Calculated properties

PBEsol run on SrCaAlTaO6 (space group F-43m) (remark: doubtful) finished: hole mass (harmonic mean over directions) = 1.108 m_e
SevenNet-l3i5 (machine-learned potential) run on SnWO5 (space group I4mm), at 3 GPa finished: volume = 18.6 Å³/atom
MACE-MPA-0 (machine-learned potential) run on Hg2Cd2O3Te (space group P4/mmm) finished: lowest optical phonon at the zone centre (negative if imaginary) = -157.4 cm⁻¹
PET-MAD-S 1.6+D3(BJ) (machine-learned potential) run on Cs2Ca2Cl3Br3 (space group Pmm2) finished: energy of formation = -2.56 eV/atom
PET-OMat-S (machine-learned potential) run on In2GaAlN4 (space group Pm) finished: energy of formation = -0.44 eV/atom
PBE+D3(BJ) run on Sn2WMoS8 (space group Pmm2), +3% uniaxial strain along [100] finished: longest distance from Mo to its first shell of neighbours = 2.446 Å, mean transverse strain = -0.486 %
revPBE run on PbSnO2, 2D sheet, +1.5% uniaxial strain along a shortest lattice vector finished: energy relative to the unstrained cell = -0.002 meV/atom, uniaxial stress, positive in tension = -0.004 N/m
PBEsol run on GaAl2B3N6 (space group P3m1) finished: mean electron mass = 0.59 m_e
PBEsol run on Mn3Co3Ni2N2 (space group Pmmm) finished: density of states within about 0.2 eV of the Fermi level = 0.954 states/eV per atom, spin polarisation near the Fermi level = -15.77 %, largest spin moment on one atom = 2.120 μB, energy relative to the P-4m2 order = -5.499 meV/atom
r2SCAN+D3(BJ) run on MgZn3S4 (space group P3m1), -1.5% biaxial strain in the (0001) plane (remark: without LO-TO splitting) finished: top optical phonon = 413 cm-1
PBE run on CoNi3Cu8 (space group Pm-3m), -1.2% biaxial strain in the (110) plane finished: density of states within about 0.4 eV of the Fermi level = 0.877 states/eV per atom, spin polarisation near the Fermi level = -25.24 %, largest spin moment on one atom = 1.618 μB, energy relative to the unstrained cell = 0.918 meV/atom, mean in-plane stress, positive in tension = -0.914 GPa
SCAN run on LiPdGa2 (space group Fm-3m) finished: density of states within about 0.4 eV of the Fermi level = 0.219 states/eV per atom
WC run on MgLi2In (space group Fm-3m) finished: density of states within about 0.2 eV of the Fermi level = 0.303 states/eV per atom, mean Fermi velocity = 9.986 10⁵ m/s
r2SCAN run on MoSiO4 (space group Cmmm) finished: largest spin moment on one atom = 1.144 μB
PET-OMAD-S (machine-learned potential) run on CuGaBiI (space group P63mc) finished: volume = 29.3 Å³/atom
PET-OMat-S (machine-learned potential) run on Pd2InSb (space group P4/mmm) finished: energy of formation = -0.36 eV/atom
MACE-MPA-0 (machine-learned potential) run on La2Bi (space group I4/mmm), +1.5% biaxial strain in the (001) plane finished: energy relative to the unstrained cell = 3.766 meV/atom, mean in-plane stress, positive in tension = 1.131 GPa
PBE+D3 run on wurtzite zinc oxide (space group P63mc) finished: calculated band gap = 0.75 eV; vs experiment: band gap = 3.37 eV (powder, 10 K, photoluminescence)
PET-OMAD-S (machine-learned potential) run on zinc silicon nitride (space group P3m1) finished: shear modulus (Hill average) = 93.93 GPa, Young's modulus (Hill average) = 240.4 GPa, elastic constant C11 = 320.8 GPa, elastic constant C12 = 124.4 GPa, elastic constant C13 = 90.27 GPa, elastic constant C33 = 386.7 GPa
GW (G0W0@PBE) run on C (space group P43212) finished: calculated band gap = 6.25 eV; vs experiment: C (phase not stated): band gap = 5.5 eV (293 K, insulating carbon)
mBJ run on Zn7S4Se3 (space group R3m), +1.5% biaxial strain in the (0001) plane finished: calculated smallest direct gap = 3.032 eV
PBE run on PtCuSn2 (space group P-3m1) finished: bulk modulus = 95 GPa
HSE06 run on BST50 (space group Amm2) finished: calculated smallest direct gap = 3.789 eV; vs experiment: BaSrTi2O6 (alloy, Pm-3m): smallest direct gap = 3.96 eV (film, optical transmittance)
EAM (force field) run on Ag2Ni3 (space group R-3m) finished: shear modulus (Hill average) = 37.59 GPa, Young's modulus (Hill average) = 101.9 GPa, elastic constant C11 = 170.2 GPa, elastic constant C12 = 87.81 GPa, elastic constant C13 = 83.19 GPa, elastic constant C33 = 213.5 GPa